Simulation summary

* orthorhombic Sr₂ScRhO₅ (space group Cmc2₁): r²SCAN cell volume per atom 13 Å3/atom
* CsPtGa (space group Cmme): r2SCAN+rVV10 cell volume per atom 42 Å3/atom
* hexagonal TiPtSi (space group P6̄2m): r²SCAN cell volume per atom 15 Å3/atom
* orthorhombic VAs (space group Cmcm): r²SCAN cell volume per atom 15 Å3/atom
* triclinic ScNpO₄(OH)₂ (space group P1̄): r²SCAN cell volume per atom 11 Å3/atom
* CsNpBS4 (space group P21/m): r²SCAN cell volume per atom 25 Å3/atom
* Ba6Ir2Au (space group P-31m): r²SCAN cell volume per atom 44 Å3/atom
* monoclinic Ba₂SiSe₅ (space group Cm): r2SCAN+rVV10 cell volume per atom 30 Å3/atom
* monoclinic Ba₃NI₃ (space group C2/m): r2SCAN+rVV10 cell volume per atom 40 Å3/atom
* CaAgZnGa2 (space group I-4m2): r²SCAN cell volume per atom 20 Å3/atom
* Ca3PtAu3 (space group C2/m): r²SCAN cell volume per atom 24 Å3/atom
* W3Co3C (space group Fd-3m): r²SCAN cell volume per atom 12 Å3/atom
* Y2CoSi (space group Amm2): r²SCAN cell volume per atom 22 Å3/atom
* tetragonal Ca₆AgIn₂ (space group P4₂/mnm): r²SCAN cell volume per atom 31 Å3/atom
* orthorhombic BaSi₂ (space group Pnma): r²SCAN cell volume per atom 29 Å3/atom [expt.: volume = 29.03 Å³/atom (diffraction)]
* PdZn15 (space group P-6m2): r²SCAN cell volume per atom 14 Å3/atom
* tetragonal Sc₄TcTl₃ (space group P4/mmm): r²SCAN cell volume per atom 21 Å3/atom
* hexagonal TmPt₂Sn (space group P6₃/mmc): r²SCAN cell volume per atom 20 Å3/atom
* triclinic C₁₁H₆F₅NO₂ (space group P1̄): r2SCAN+rVV10 cell volume per atom 10 Å3/atom
* tetragonal ordered Zr₀.₂Ti₀.₈ (space group I4/m): r²SCAN cell volume per atom 18 Å3/atom
* tetragonal Cs₄AuICl₂ (space group I4/mmm): r2SCAN+rVV10 cell volume per atom 47 Å3/atom
* tetragonal CsRbReO₄ (space group I4̄): r2SCAN+rVV10 cell volume per atom 28 Å3/atom
* rhombohedral Sc₄CoNi₂Pd (space group R3̄m): r²SCAN cell volume per atom 16 Å3/atom
* tetragonal Sc₃Au₂Al (space group P4/mmm): r²SCAN cell volume per atom 19 Å3/atom